Calculated properties

| Formula | Symmetry | Method | Remark | Magnetic moment [Bohr magnetons per atom] | experiment |
|---|---|---|---|---|---|
| hexagonal SrAl2O4 | P6322 | r2SCAN+U | - | 0.00 | - |
| Rb2Ac2SeS3 | P3m1 | r2SCAN+rVV10 | - | 0.00 | - |
| Cs3AuPbGe3 | Pmm2 | r2SCAN+rVV10 | - | 0.00 | - |
| Na5VO4F2 | P21/c | r²SCAN | - | 0.00 | - |
| La2Ir9Be4Pb2 | P6/mmm | r²SCAN | - | 0.00 | - |
| Ta3Sb | Pm-3n | r²SCAN | - | 0.00 | - |
| Ba2Cd3Bi4 | Cmce | r2SCAN+rVV10 | - | 0.00 | - |
| TbTaON2 | Pnma | GGA-PBE | 4f moments left out | 0.00 | - |
| TlVBr3 | P63/mmc | r2SCAN+U | - | 0.00 | - |
| K2Pt3S4 | R-3m | HSE | - | 0.00 | - |
| Li3Sc2Nb2C3 | P-3m1 | r²SCAN | - | 0.08 | - |
| Dy2MgSi2 | P4/mbm | r²SCAN | 4f moments left out | 0.00 | - |
| Sr4ZnRe2O12 | R-3m | r²SCAN | - | 0.00 | - |
| BiRhS | P213 | GGA-PBE | - | 0.00 | - |
| Co3RhN | Pm-3m | GGA-PBE | - | 1.20 | - |
| MnRhO4 | Cmmm | r²SCAN | - | 0.35 | - |
| CaCuP | P63/mmc | GGA-PBE | - | 0.00 | - |
| Ra2BaWO6 | Fm-3m | r²SCAN | - | 0.00 | - |
| CsTl4F5 | I4/mmm | GGA-PBE | - | 0.00 | - |
| perovskite GdNiO3 | Pnma | GGA-PBE | - | 1.60 | saturation moment per atom 1.5 μB (powder, in a saturating field, 2 K, magnetization to 14 T) |
| Mn2OS | P-4m2 | GGA-PBE | - | 0.00 | - |
| Ti5VGa2 | Fmmm | GGA-PBEsol | - | 0.00 | - |
| Li4P4O8N4H4·4H2O | P-1 | r²SCAN | - | 0.00 | - |
| CaGdB8 | Cmmm | r²SCAN | - | 0.00 | - |